Computed values

DFT-PBE gives the (110) surface plane of indium monotelluride (InTe) [C2/m, no. 12] (16.6 Å film) (remark: doubtful: the gap is so narrow that the bands may be crossed or inverted) a calculated direct band gap of 0.525 eV. As measured, bulk InTe (I4/mcm) has a band gap of 0.22 eV (polycrystal, optical absorption).
PBE+D3(BJ) gives WSSe [R3m, no. 160] a calculated direct band gap of 1.818 eV. When WSSe (alloy, P63/mmc) is measured, the optical gap is 1.77 eV (1 layer, micro-photoluminescence peak).
HSE06@PBE gives KCNS(010) surface [Pbcm, no. 57] (16.4 Å film) a calculated direct band gap of 5.341 eV.
PBE+D3 gives Ga2Li2Se3S(010) surface [Cm, no. 8] (5.9 Å film) a calculated direct band gap of 1.548 eV.